Computed values

ZnSnO3 (R32) (at 10 GPa) was studied in PBE+D3(BJ), where its mean atomic volume equals 11.2 Å³/atom. Within HSE06@PBE, YInGeSiO7 (P1) (+1% biaxial strain in the (001) plane) is found to have a calculated minimum vertical band gap of 4.754 eV. NaBiTi₂O₆ (P4mm, no. 99) was studied in DFT (PBE) (remark: without LO-TO splitting), where its highest optical phonon frequency at Γ equals 769 1/cm. Within DFT (PBEsol), Ti₂GaSeS₂ (C2, no. 5) is found to have a lattice parameter along the a axis of 7.487 angstrom, a b of 5.932 angstrom, a unit-cell parameter c of 4.643 angstrom, a density of 5.262 g/cm3, a mean distance to the closest neighbouring atom of 2.469 angstrom and a lattice parameter β (conventional cell) of 109.2 degrees. Within PBE+D3(BJ), Li2O (Fm-3m) (remark: without LO-TO splitting) is found to have a highest optical phonon frequency at Γ of 559 1/cm. In the lab, Li2O (Fm-3m) shows a highest zone-centre phonon of 520 cm⁻¹ (antifluorite, powder, Raman spectroscopy). Y₂S₂Te (I4/mmm, no. 139) (at p = 2 GPa) was studied in HSE06@PBE, where its calculated energy band gap equals 1.36 eV. Within PBE+D3(BJ), YBiTe3 (R3m) (+1.6% biaxial strain in the (0001) plane, other dimensions held) is found to have an energy relative to the unstrained structure of 4.251 meV atom⁻¹ and a ⟨σ∥⟩ (tension positive) of 1.257 GPa. Within DFT (PBE), an atomically thin sheet of NiFePBr (remark: doubtful) is found to have an E_vac − EF of 4.74 eV. Within RPBE, AlAg (P4/nmm, no. 129) (with the lattice vectors of AlCu) is found to have a density of states within about 0.2 eV of the Fermi energy of 0.212 states/eV per atom and a mean magnitude of the group velocity on the Fermi surface of 10.07 10⁵ m/s. Within DFT (PBE), BaPd₂CS (P4mm, no. 99) is found to have a density of states within about 0.2 eV of the Fermi energy of 0.336 states/eV per atom. Within GFN1-xTB (tight binding), Ge₃SiC₂ (P3m1, no. 156) (at p = 3 GPa) is found to have a mean atomic volume of 15.7 Å³/atom. BaSrHf₂O₆ (P4/mmm, no. 123) (biaxial ε∥ = -3%, (001) plane) was studied in r2SCAN meta-GGA (remark: doubtful), where its energy relative to the unstrained structure equals 36.45 meV atom⁻¹.